Computed values

| crystal | space group | system | experiment | theory | remark | result |
|---|---|---|---|---|---|---|
| C2H6Zn | No. 14 | - | - | HSE12 | - | calculated VBM–CBM gap 5.95 eV |
| hafnium phosphide Hf3P4 | No. 12 | - | - | SOGGA11 | - | D(E) averaged from about 0.2 eV below to about 0.2 eV above E_F 0.171 states/eV per atom |
| intermetallic La2HfSn2 | No. 71 | - | - | DFT (r2SCAN) | - | average volume per atom 30.2 A^3/atom |
| scandium silver zirconium selenide ScAgZrSe4 | No. 74 | - | - | DFT (r2SCAN) | - | effective mass of electrons 0.27 m_e |
| Ti5MoRh4 | P4/mmm | - | - | hybrid DFT (HSE06) | - | ΔH_f -0.80 eV atom⁻¹ |
| HfTiSi2C4 | P3m1 | - | - | PET-OMat-S (machine-learned potential) | - | C44 37.14 GPa; VRH Poisson's ratio 0.324; longitudinal sound speed in the polycrystalline material 6.898 km s⁻¹; transverse acoustic velocity v_T in polycrystalline form 3.519 km s⁻¹; Debye temperature from elastic constants 504.7 K |
| Pb5MgSe3Te3 | No. 156 | -4.5% (11-20) biaxial strain | - | PET-OMat-S (machine-learned potential) | - | strain energy E_s 28.10 meV atom⁻¹; ⟨σ_∥⟩ (tension positive) -3.461 GPa |
| intermetallic Ti7Mo6 | No. 166 | +0.75% (0001) biaxial strain | - | DFT-PBEsol | - | D(E) averaged from about 0.4 eV below to about 0.4 eV above E_F 1.093 states/eV per atom; strain energy E_s 1.495 meV atom⁻¹; ⟨σ_∥⟩ (tension positive) 2.255 GPa |
| Au2Co2TeO6 | No. 12 | +4.5% biaxial (010) strain at constant perpendicular cell length | - | OFR2 | - | net magnetization 0.55 μ_B/atom |
| ordered Hf0.25Zr0.75Se3 | No. 8 | +3% [010] uniaxial strain | - | HSE06+D3 | - | calculated VBM–CBM gap 1.36 eV |
| Zn5CuSiO8 | No. 71 | - | - | r²SCAN+D3(BJ) | - | net magnetization 0.07 μ_B/atom |
| intermetallic NdCuIn3 | No. 107 | - | - | MACE-MPA-0 (machine-learned potential) | without LO-TO splitting | ω_max(Γ) 217 cm-1 |
| nickel thallium sulfide NiTlS | No. 12 | - | - | r²SCAN+rVV10 | doubtful: the average over energy may be far from the value at the Fermi level itself, and can even change the other way | D(E) averaged from about 0.2 eV below to about 0.2 eV above E_F 0.349 states/eV per atom |
| scandium tin nitride Sc2Sn3N4 | No. 164 | - | - | rSCAN | - | R(589 nm) 23.88 %; refractive index n (λ = 589 nm) 2.422; optical constant k at λ = 589 nm 1.008; refractive index n (λ = 193 nm) 1.734; optical constant k at λ = 193 nm 2.080 |
| Hf4TiPt3 | Cmmm | - | - | PBEsol+DMFT | - | calculated VBM–CBM gap 0.00 eV |
| cesium aluminum selenide CsAlSe3 | No. 9 | - | - | DFT (r2SCAN) | - | effective mass of electrons 1.46 m_e |
| VSeS | No. 6 | - | - | rev-vdW-DF2 | - | ΔH_f -0.89 eV atom⁻¹ |
| L12 Ag3In | - | +2.4% [110] uniaxial strain | - | DFT-PBEsol | - | D(E) averaged from about 0.2 eV below to about 0.2 eV above E_F 0.287 states/eV per atom; Fermi-surface average of v_F 12.24 10⁵ m/s; strain energy E_s 1.814 meV atom⁻¹; uniaxial stress (tension positive) 1.475 GPa |
| Li2O | Pnma | - | - | DD-RSH-CAM | - | calculated E_g^dir 9.502 eV |
| vacancy-ordered double perovskite Rb2SeBr6 | Fm-3m | +2.4% uniaxial strain along [111], other dimensions held | - | LAK | doubtful | effective mass of electrons 0.43 m_e |
| intermetallic MnNi2 | No. 63 | - | - | DFT-PBEsol | not the ground state; doubtful | net magnetization 0.64 μ_B/atom |
| B2 AgLa | - | - | volume = 26.58 Å³/atom (diffraction) | DFT-PBEsol | - | average volume per atom 26.4 A^3/atom |
| Ca4Pd4AlCd | Pmmm | - | - | PET-OMat-S (machine-learned potential) | without LO-TO splitting | ω_max(Γ) 252 cm-1 |
| InAl4NAs4 | No. 44 | same cell size and shape as GaAl4NAs4 | - | DFT (r2SCAN) | - | average distance from each atom to its closest neighbor 2.228 Å; average nearest-neighbor distance at the 4-coordinate In site 2.432 Å |
| intermetallic Pt2CoNi9 | No. 123 | same cell size and shape as Mn2CoNi9 | - | DFT-PBEsol | - | net magnetization 0.66 μ_B/atom |
| yttrium titanium nitride Y5Ti3N8 | No. 166 | same cell size and shape as Y5Zr3N8 | - | hybrid DFT (HSE06) | - | D(E) averaged from about 0.4 eV below to about 0.4 eV above E_F 0.248 states/eV per atom |
| cadmium mercury telluride Cd5Hg2Te7 | No. 160 | - | - | MACE-MPA-0 (machine-learned potential) | without LO-TO splitting | ω_max(Γ) 149 cm-1 |
| Sn2TiS3Te3 | P3m1 | on the lattice of Sn2ZrS3Te3 | - | hybrid DFT (HSE06) | - | calculated VBM–CBM gap 0.00 eV |
| SC16 aluminium arsenide | - | same cell size and shape as GaAs | unstrained AlAs (F-43m): shear modulus = 42.4 GPa, Young's modulus = 116 GPa, Poisson's ratio = 0.27 | PET-OMat-S (machine-learned potential) | - | Hill shear modulus 36.40 GPa; VRH-averaged elastic modulus E 90.89 GPa; C11 108.7 GPa; C12 36.02 GPa; C44 36.44 GPa; VRH Poisson's ratio 0.249 |
| Zn3Hg2S4Te | Imm2 | -1.6% biaxial strain in the (001) plane | - | Stillinger-Weber (force field) | - | strain energy E_s 3.721 meV atom⁻¹; ⟨σ_∥⟩ (tension positive) -1.564 GPa |
| SiO2 | Fd-3m | - | SiO2 (P42/mnm): optical gap = 8.75 eV (single crystal, 290 K, optical absorption threshold) | hybrid DFT (HSE06) | - | calculated E_g^dir 7.198 eV |
| W6Fe7 | R-3m | - | - | TASK | - | D(E) averaged from about 0.4 eV below to about 0.4 eV above E_F 0.756 states/eV per atom; DOS spin polarization near E_F -2.06 %; largest atomic spin magnetic moment 2.615 μ_B |